Simulation summary

1. Sr2Cu4GeAs3 (P-4m2): r2SCAN lattice constant a 4.246 Å, lattice constant c 10.25 Å
2. layered LiNbO2, Mn on the Nb site, on 1 of 8 sublattice sites: r2SCAN lattice constant a 2.903 Å, lattice constant c 10.39 Å, mean distance from the doped site to its 6 nearest neighbours 2.169 Å, change in volume per atom -0.400 %
3. tetragonal Pd-Ag-Cu compound Pd2AgCu3 (P4/mmm): r2SCAN lattice constant a 3.020 Å, lattice constant c 8.930 Å, density 10.43 g/cm³, mean distance to the nearest neighbour 2.586 Å, shortest distance between two atoms 2.569 Å
4. thortveitite-type Sc2Ge2O7: r2SCAN lattice constant a 6.567 Å, lattice constant b 8.701 Å, lattice constant c 4.921 Å
5. monoclinic Cd4S3Se (Pm): r2SCAN lattice constant a 6.846 Å, lattice constant b 4.205 Å, lattice constant c 7.287 Å
6. trigonal Ru-Rh-Ga compound RuRh2Ga3 (P-3m1): r2SCAN lattice constant a 4.237 Å, lattice constant c 10.39 Å
7. orthorhombic Mg-Zn-Al compound Mg6ZnAl (Cmmm): PBEsol lattice constant a 6.107 Å, lattice constant b 6.108 Å, lattice constant c 8.647 Å, density 2.453 g/cm³, mean distance to the nearest neighbour 3.043 Å, mean distance from Al to its 12 nearest neighbours 3.066 Å
8. BaMgAgGe2 (I-4m2), Si substituting for Ge, 1 in 10: r2SCAN lattice constant a 4.582 Å, lattice constant c 11.20 Å, mean distance from the doped site to its 5 nearest neighbours 2.663 Å, change in volume per atom -0.451 %
9. tetragonal Au2ZnAt4 (P-42m), Cu on the Zn site, on 1 of 4 sublattice sites: r2SCAN lattice constant a 6.520 Å, lattice constant c 6.205 Å, mean distance from the doped site to its 4 nearest neighbours 2.684 Å, change in volume per atom -1.118 %
10. CrPO5, Si substituting for P in a sheet, 1 in 4: r2SCAN lattice constant a 5.811 Å, height between the outermost atoms 5.832 Å, mean distance from the doped site to its 4 nearest neighbours 1.615 Å, change in area per atom 0.733 %
11. trigonal scandium aluminum nitride ScAl2N3 (P3m1): r2SCAN lattice constant a 3.233 Å, lattice constant c 15.50 Å
12. Ir2ZnGa (P4/mmm): r2SCAN lattice constant a 3.009 Å, lattice constant c 6.022 Å
13. orthorhombic Au-Ag-Ga compound Au8Ag3Ga2 (Cmmm): r2SCAN lattice constant a 7.831 Å, lattice constant b 15.59 Å, lattice constant c 4.004 Å, density 13.85 g/cm³, mean distance to the nearest neighbour 2.690 Å, shortest distance between two atoms 2.619 Å
14. tetragonal La5CSe4 (I4): r2SCAN lattice constant a 9.478 Å, lattice constant c 6.055 Å
15. tetragonal lanthanum iridium platinum silicide LaIrPtSi2 (P4/nmm): r2SCAN lattice constant a 4.220 Å, lattice constant c 10.03 Å, density 10.83 g/cm³, mean distance to the nearest neighbour 2.604 Å, shortest distance between two atoms 2.449 Å
16. barium nickel fluoride BaNiF6, (11-20)-cut slab, with a thickness of about 11 Å: PBEsol lattice constant a 4.811 Å, lattice constant b 6.249 Å, mean distance to the nearest neighbour 1.902 Å, height between the outermost atoms 9.811 Å
17. trigonal In5Ga3Se5S3 (P3m1), Sb on the S site (site 1 of 3), on 1 of 9 sublattice sites: r2SCAN+D3(BJ) lattice constant a 3.886 Å, lattice constant c 32.79 Å, mean distance from the doped site to its 3 nearest neighbours 2.630 Å, change in volume per atom 1.198 %
18. monoclinic NiSe2O5 (C2/c), Fe on the Ni site, on 1 of 4 sublattice sites: r2SCAN lattice constant a 7.916 Å, lattice constant b 10.52 Å, lattice constant c 5.758 Å, mean distance from the doped site to its 6 nearest neighbours 2.119 Å, change in volume per atom 1.283 %
19. monoclinic titanium niobium iodide TiNbI6 (C2/m): r2SCAN+D3(BJ) lattice constant a 7.187 Å, lattice constant b 12.45 Å, lattice constant c 6.333 Å, density 5.288 g/cm³, mean distance to the nearest neighbour 2.817 Å, mean distance from Ti to its 8 nearest neighbours 2.905 Å
20. tetragonal Sr-Mg-In compound Sr2MgIn2 (P4/mbm), Zn on the In site, on 1 of 12 sublattice sites: r2SCAN lattice constant a 7.988 Å, lattice constant c 5.194 Å, mean distance from the doped site to its 9 nearest neighbours 3.331 Å, change in volume per atom -0.823 %
21. monoclinic Ti-Nb-Co compound Ti3NbCo8 (Cm): r2SCAN lattice constant a 8.086 Å, lattice constant b 4.669 Å, lattice constant c 8.088 Å
22. Ti4VC2N3 (R3m): r2SCAN lattice constant a 2.998 Å, lattice constant c 36.69 Å
23. tetragonal Ba-In-Ga-Sn compound Ba2In3Ga4Sn (P-4m2): r2SCAN lattice constant a 4.872 Å, lattice constant c 11.19 Å
24. hexagonal Hf4ZnN2S (P-6m2), O on the N site, on 1 of 8 sublattice sites: r2SCAN lattice constant a 3.271 Å, lattice constant c 12.84 Å, mean distance from the doped site to its 6 nearest neighbours 2.297 Å, change in volume per atom -0.019 %
25. triclinic Cu4NiSi2S7 (P1), Cd on the Cu site (site 2 of 2), on 1 of 8 sublattice sites: PBEsol lattice constant a 5.250 Å, lattice constant b 6.306 Å, lattice constant c 8.147 Å, mean distance from the doped site to its 4 nearest neighbours 2.489 Å, change in volume per atom 2.783 %
26. low-temperature orthorhombic La2CuO4, F on the O site (6-fold site), on 1 of 16 sublattice sites: r2SCAN lattice constant a 5.324 Å, lattice constant b 13.09 Å, lattice constant c 5.586 Å, mean distance from the doped site to its 2 nearest neighbours 2.009 Å, change in volume per atom 2.100 %
27. tetragonal beryllium mercury sulfide BeHgS2 (P-4m2), In on the Hg site, on 1 of 8 sublattice sites: r2SCAN lattice constant a 3.702 Å, lattice constant c 5.740 Å, mean distance from the doped site to its 4 nearest neighbours 2.502 Å, change in volume per atom 0.937 %
28. Cd2SnSe4 (I-42m), Au substituting for Cd, 1 in 10: r2SCAN lattice constant a 6.154 Å, lattice constant c 11.05 Å, mean distance from the doped site to its 4 nearest neighbours 2.574 Å, change in volume per atom -0.387 %
29. monoclinic La-Pd-Zn compound La2Pd2Zn (C2/m): PBEsol lattice constant a 7.259 Å, lattice constant b 8.561 Å, lattice constant c 4.530 Å, density 8.385 g/cm³, mean distance to the nearest neighbour 2.802 Å, mean distance from Pd to its 10 nearest neighbours 2.959 Å
30. orthorhombic Ca-Ni compound Ca2Ni (Pnma): r2SCAN lattice constant a 5.992 Å, lattice constant b 3.989 Å, lattice constant c 14.57 Å, density 2.649 g/cm³, mean distance to the nearest neighbour 2.708 Å, shortest distance between two atoms 2.327 Å
31. tetragonal UNCl (P4/nmm): PBEsol lattice constant a 3.811 Å, lattice constant c 6.970 Å, density 9.431 g/cm³, mean distance to the nearest neighbour 2.504 Å, mean distance from Cl to its 13 nearest neighbours 3.173 Å [experiment: a = 3.979, c = 6.811 Å (diffraction)]
32. rhombohedral magnesium cadmium telluride MgCd7Te8 (R3m): r2SCAN lattice constant a 4.631 Å, lattice constant c 90.64 Å